DFT results

| compound | symmetry | system | measured | theory | volume [A^3/atom] |
|---|---|---|---|---|---|
| Ga3Al5P7As | R3m | -1.5% biaxial strain in the (0001) plane | - | GGA-PBEsol | 20.2 |
| Cs2CuAuCl2Br4 | I4/mmm, tetragonal | - | - | HSE | 33.6 |
| ZnCd3STe3 | P3m1, trigonal | - | - | HSE | 31.3 |
| quartz-type germanium dioxide | - | - | volume = 13.54 Å³/atom (298 K, diffraction) | r²SCAN | 13.6 |
| FeCoPt6 | I4/mmm, tetragonal | - | - | r²SCAN | 14.5 |
| Sc3Cu2Hg | P4/mmm | - | - | WC | 17.5 |
| TiTaFePt | F-43m | - | - | r²SCAN | 15.3 |
| NiTaNb2W4 | C2/m | - | - | GGA-PBEsol | 15.7 |
| GeSi5 | P2/c, monoclinic | +2% biaxial strain in the (001) plane | - | Tersoff (force field) | 20.8 |
| dicalcium cuprate | Immm, orthorhombic | at 15 GPa | Ca2CuO3 (Immm) at ambient pressure: volume = 12.56 Å³/atom (diffraction) | WC | 11.1 |
| r-boron nitride | - | - | BN (F-43m): volume = 5.91 Å³/atom (diffraction) | rVV10 | 9.1 |
| PbHg2Te3 | P-3m1, trigonal | at 1 GPa | - | SevenNet-l3i5 (machine-learned potential) | 30.4 |